Q: What does revPBE give for FeV2O4 (Fd-3m)?
A: The spin moment of Fe is 3.18 μB and the spin moment of V is 1.53 μB.
In experiments on it, the ordered moment is 0.85 μB (spinel, for V).

Task: estimate the LDA result for monoclinic FePS<sub>3</sub> (C2/m, #12).
Answer: spin moment of Fe 0.00 μB
Experimentally, it has an ordered moment of 4.52 μB (monoclinic layered, single crystal, for Fe, 2 K, single-crystal neutron diffraction).

Task: estimate the rVV10 result for L10 PtFe.
Answer: spin moment of Fe 2.93 μB and spin moment of Pt 0.40 μB
In the lab, PtFe (P4/mmm) shows an ordered moment of 2.8 μB (for Fe, by neutron diffraction, on a bulk sample).

Task: estimate the PBE+U result for spinel Fe<sub>2</sub>CdO<sub>4</sub> (Fd-3m, #227).
Answer: spin moment of Fe 3.92 μB

Task: estimate the rev-vdW-DF2 result for orthoferrite SmFeO3 (Pnma) (remark: 4f moments left out).
Answer: spin moment of Fe 3.50 μB
In the lab, it shows an ordered moment of 3.692 μB (single crystal, for Fe, single-crystal neutron diffraction at 300 K).

Q: What does HSE06+D3 give for calcite-type FeBO<sub>3</sub> (R-3c, #167) (remark: D3 may have made this false)?
A: The spin moment of Fe is 4.09 μB.
In the lab, it shows an ordered moment of 4.7 μB (for Fe, 77 K).

Q: What does vdW-DF-cx give for L12 PtFe<sub>3</sub> (Pm-3m, #221)?
A: The spin moment of Fe is 2.68 μB and the spin moment of Pt is 0.39 μB.
When it is measured, the ordered moment is 2.7 μB (Cu3Au type, for Fe, 4.2 K, atomically ordered) and the ordered moment is 0.5 μB (ordered fcc, for Pt).

Task: estimate the PBEsol result for kamiokite (Mo<sub>3</sub>Fe<sub>2</sub>O<sub>8</sub>).
Answer: spin moment of Fe 3.23 μB and spin moment of Mo 0.06 μB
Measurements on it find an ordered moment of 4.6 μB (for Fe, 4.2 K, neutron powder diffraction).

Q: What does vdW-DF2 give for rhombohedral BiFeO3 (R3c)?
A: The spin moment of Fe is 3.48 μB.
As measured, it has an ordered moment of 3.9 μB (for Fe, give or take 0.2, including the spin that spreads onto neighbouring oxygen, at 5 K, by inelastic neutron scattering, on a single crystal).

Q: What does HSE06 give for cubic Fe<sub>2</sub>GeO<sub>4</sub> (Fd-3m, #227)?
A: The spin moment of Fe is 3.49 μB.
As measured, it has an ordered moment of 3 μB (for Fe, give or take 0.1, in a non-coplanar order with six propagation vectors, by neutron diffraction, on a single crystal).

Q: What does r2SCAN give for schafarzikite (FeSb<sub>2</sub>O<sub>4</sub>)?
A: The spin moment of Fe is 3.41 μB.
When it is measured, the ordered moment is 3.8 μB (for Fe, roughly, at 4.2 K, by neutron diffraction, on a powder).

Task: estimate the LDA result for tetragonal FeGe<sub>2</sub> (I4/mcm, #140).
Answer: spin moment of Fe 1.08 μB
In experiments on it, the ordered moment is 1 μB (for Fe, 4.2 K, approximate).

Task: estimate the B3LYP result for tetragonal Fe<sub>2</sub>SrAs<sub>2</sub> (I4/mmm, #139).
Answer: spin moment of Fe 3.15 μB
When it is measured, the ordered moment is 0.94 μB (for Fe).

Q: What does PBE give for orthorhombic FeLa<sub>4</sub>Sb<sub>2</sub>Se<sub>10</sub> (Pbcm, #57)?
A: The spin moment of Fe is 3.05 μB.

Q: What does optB88-vdW give for L12 Pd<sub>3</sub>Fe?
A: The spin moment of Fe is 3.30 μB and the spin moment of Pd is 0.35 μB.
Experiment gives it an ordered moment of 2.7 μB (Cu3Au type, for Fe) and an ordered moment of 0.5 μB (Cu3Au type, for Pd).

Q: What does LDA give for FeO (Fm-3m)?
A: The spin moment of Fe is 3.08 μB.
Experiment gives it an ordered moment of 4.03 μB (for Fe, for the composition Fe₀.₉₉O, at 8 K, by neutron diffraction, on a powder).